PET-MAD-S 1.6 (machine-learned potential) run on MgZrH6 [R-3m] finished: atomic volume = 6.8 A^3/atom
PBEsol run on GeTeO₄ [Cmmm, no. 65] finished: atomic volume = 11.9 A^3/atom
SevenNet-0 (machine-learned potential) run on ZrZn2Ge [P4/mmm] finished: atomic volume = 17.1 A^3/atom
PBE+D3(BJ) run on InGe₂TaTe₈ [Cm, no. 8], -0.75% uniaxial strain along [010] finished: atomic volume = 28.1 A^3/atom
r2SCAN run on MoNbCo₆ [P4/mmm, no. 123] finished: atomic volume = 11.4 A^3/atom
CHGNet 0.3.0 (machine-learned potential) run on BaB₆ (barium hexaboride) [Pm3̄m, no. 221] finished: atomic volume = 11.1 A^3/atom; vs observed: volume = 11.11 Å³/atom (diffraction)
PBE run on 2H-SiC [P63mc], +3% biaxial strain in the (0001) plane finished: atomic volume = 11.1 A^3/atom; vs observed: unstrained SiC (P63mc): volume = 10.34 Å³/atom (diffraction)
rev-vdW-DF2 run on GaGe2SbSe5 [P3m1] finished: atomic volume = 23.5 A^3/atom
PBE run on glaserite-type K₃NaCr₂O₈, at 1.5 GPa finished: atomic volume = 15.9 A^3/atom; vs observed: K3NaCr2O8 (P-3m1) at ambient pressure: volume = 15.96 Å³/atom (diffraction)
LDA run on AlIn₃Sb₂N₂ [Cmm2, no. 35], at 3 GPa finished: atomic volume = 20.7 A^3/atom
optB88-vdW run on PbSnO2 [P4mm] finished: atomic volume = 20.8 A^3/atom
PBE run on ScMnB2 [P63/mmc] finished: atomic volume = 11.3 A^3/atom
SevenNet-0 (machine-learned potential) run on NiPt [R3̄m, no. 166], -1% biaxial strain in the (0001) plane finished: atomic volume = 13.4 A^3/atom
PBEsol run on InSc₅N₆ [Cm, no. 8] finished: atomic volume = 13.4 A^3/atom
PBE run on PdS₂ (palladium disulfide) [I4₁/amd, no. 141] finished: atomic volume = 22.0 A^3/atom; vs observed: PdS2 (Pbca): volume = 18.99 Å³/atom (diffraction)
SevenNet-l3i5+D3(BJ) (machine-learned potential) run on Au₂ZnGeS₄ [I4̄2m, no. 121], at 4.5 GPa finished: atomic volume = 20.2 A^3/atom
r2SCAN run on SiGe2N4 [P21/m], +1.5% biaxial strain in the (001) plane finished: atomic volume = 11.9 A^3/atom
PBE run on Ge₂Si [Imm2, no. 44], at 8 GPa finished: atomic volume = 20.7 A^3/atom
MACE-MPA-0 (machine-learned potential) run on In₃N₂Sb [I4̄m2, no. 119] finished: atomic volume = 21.4 A^3/atom
PBE+D4 run on beta-sodium disulfide, +0.5% uniaxial strain along [0001] finished: atomic volume = 21.9 A^3/atom; vs observed: unstrained NaS (R-3m): volume = 26.23 Å³/atom (diffraction)
PBEsol run on B₄Ge [R3̄m, no. 166] finished: atomic volume = 9.5 A^3/atom
PET-OMat-S (machine-learned potential) run on Mo₂CoNiSi₂ [R3̄m, no. 166], +1.5% uniaxial strain along [11-20] finished: atomic volume = 14.7 A^3/atom
MACE-MPA-0+D3(BJ) (machine-learned potential) run on Bi₂Sc₂Se₃Te₃ [Cm, no. 8], at 6 GPa finished: atomic volume = 23.7 A^3/atom
GFN1-xTB (tight binding) run on ordered In₀.₂₅Al₀.₇₅P [Pm, no. 6], at 0.5 GPa finished: atomic volume = 22.5 A^3/atom